Simulation summary

formula & symmetry & case & theory & remark & result & experiment \\
\hline
MoFe2Ni5 & I4/mmm & - & SCAN+rVV10 & doubtful & density of electronic states g(E) within roughly 0.2 eV on either side of the Fermi level 0.718 states/eV per atom; spin polarisation near the Fermi level -44.91 %; highest spin magnetic moment among all atomic sites 2.748 Bohr magnetons & - \\
Hf3Ru3GeSi2 & P-62m & - & SevenNet-0 (machine-learned potential) & - & Hill-averaged shear modulus G$_H$ 42.76 GPa; Young's modulus (Voigt–Reuss–Hill average) 119.2 GPa; second-order elastic constant C$_{11}$ 253.8 GPa; second-order elastic constant C$_{12}$ 157.1 GPa; second-order elastic constant C$_{13}$ 170.4 GPa; second-order elastic constant C$_{33}$ 201.8 GPa & - \\
orthorhombic Cs$_2$PdSe$_2$ & Immm & - & DFT (r2SCAN) & - & formation energy -1.06 eV per atom & - \\
cubic BaVS$_3$ & Pm$\bar{3}$m & - & DFT-PBEsol & - & density of electronic states g(E) within roughly 0.2 eV on either side of the Fermi level 0.550 states/eV per atom; spin polarisation near the Fermi level 19.53 %; highest spin magnetic moment among all atomic sites 0.298 Bohr magnetons & - \\
CaMgCo2Si2 & P-3m1 & at 9 GPa & DFT (LDA) & - & density of electronic states g(E) within roughly 0.2 eV on either side of the Fermi level 0.701 states/eV per atom; highest spin magnetic moment among all atomic sites 0.000 Bohr magnetons & - \\
tetragonal USnS & P4/nmm & - & DFT-PBEsol & - & second-order elastic constant C$_{13}$ 22.40 GPa; second-order elastic constant C$_{33}$ 175.8 GPa; second-order elastic constant C$_{44}$ 52.77 GPa; highest spin magnetic moment among all atomic sites 1.861 Bohr magnetons; Poisson's ratio (Hill) 0.242; polycrystalline P-wave velocity 4.094 km s⁻¹ & - \\
tetragonal Lu$_5$Ru$_4$In & P4/mmm & - & hybrid DFT (HSE06) & - & bulk modulus B$_0$ 105 GPa & - \\
orthorhombic Ag$_2$AsOF$_5$ & Imm2 & under biaxial strain of +2% in the (001) plane & MS-PBEl & - & energy at which optical absorption first reaches 10 per micrometre 5.232 eV; reflectivity at 589 nm 5.350 %; RI at 589 nm 1.600; extinction coefficient at 589 nm 0.042; RI at 193 nm 1.681; extinction coefficient at 193 nm 0.359 & - \\
Y3Sc2SiTe5 & C2/m & +1.6% biaxial strain in the (010) plane & BLYP & - & density of electronic states g(E) within roughly 0.4 eV on either side of the Fermi level 0.355 states/eV per atom & - \\
tetragonal Pd$_5$Ag$_2$Se & I4mm & - & MS-B86bl & - & formation energy -0.05 eV per atom & - \\
tetragonal WFeIr$_2$ & P4/mmm & cell parameters taken from NbFeIr$_2$ & hybrid DFT (HSE06) & doubtful & second-order elastic constant C$_{44}$ 159.5 GPa; Poisson's ratio (Hill) 0.270; polycrystalline P-wave velocity 4.984 km s⁻¹; aggregate shear-wave velocity V$_S$ 2.799 km s⁻¹; Θ$_D$ (elastic) 379.8 K & - \\
ZrTiO4 & Pmmm & - & DFT (LDA) & - & theoretical VBM–CBM gap 1.85 eV & ZrTiO4 (alloy, Pbcn): band gap = 3.65 eV (diffuse reflectance at room temperature) \\
hexagonal V$_2$CSb & P6$_3$/mmc & - & AM05 & - & atomic volume 13.3 Å3/atom & - \\
urea (CH4N2O) & P-421m & at 1 GPa & HISS & - & average electron effective mass 0.80 mₑ & - \\
C10H22MnN4O16P4 & P-1 & - & HSEsol & - & theoretical VBM–CBM gap 4.67 eV & - \\
tetragonal U$_2$Pd$_2$Sn & P4/mbm & - & PBEsol+SOC & - & density of electronic states g(E) within roughly 0.2 eV on either side of the Fermi level 2.540 states/eV per atom; highest spin magnetic moment among all atomic sites 1.589 Bohr magnetons; maximum absolute site-resolved orbital moment m$_{orb}$ 2.310 Bohr magnetons & ordered moment = 2 μB (for U, 10 K, neutron diffraction) \\